{"formula": "AgF6Te", "sg": "Fm-3m", "xc": "HISS", "mean density of states in a window of roughly ±0.4 eV centred on EF [states/eV per atom]": 0.170}
{"formula": "La5P4S(110) slab", "sg": "I4/mmm", "case": "11.9 Å thin film", "xc": "hybrid DFT (HSE06)", "mean density of states in a window of roughly ±0.2 eV centred on EF [states/eV per atom]": 0.188}
{"formula": "LaRhSn5", "sg": "P4/mmm", "xc": "r²SCAN+rVV10", "remark": "doubtful: the cell's symmetry or starting geometry may have kept it from a lower structure", "mean density of states in a window of roughly ±0.4 eV centred on EF [states/eV per atom]": 0.451}
{"formula": "MnP-type iridium monosilicide(110) slab", "sg": "Pnma", "case": "8.4 Å thin film", "lab value": "IrSi (Pnma): work function 5.08 eV (photoemission in UHV)", "xc": "SOGGA", "work function Φ [eV]": 4.88}
{"formula": "HgPb5Te6", "sg": "C2/m", "xc": "PET-MAD-S 1.6 (machine-learned potential)", "lowest optical phonon frequency at Γ (imaginary shown as negative) [1/cm]": 20.40}
{"formula": "CsCl-type InRh", "case": "Cr dopant on a Rh site (Cr_Rh), on 1 of 16 sublattice sites", "xc": "GAM", "substitution energy E_sub [eV]": 1.43}
{"formula": "Ge3Si2C", "sg": "P3m1", "case": "Ga substituting for Si (site 1 of 2), 1 in 18", "xc": "r²SCAN+D3(BJ)", "mean density of states in a window of roughly ±0.4 eV centred on EF [states/eV per atom]": 0.069}
{"formula": "monoclinic tungsten diphosphide", "lab value": "volume 14.60 Å³/atom (diffraction)", "xc": "PET-OMat-S (machine-learned potential)", "V/N [Å3/atom]": 14.9}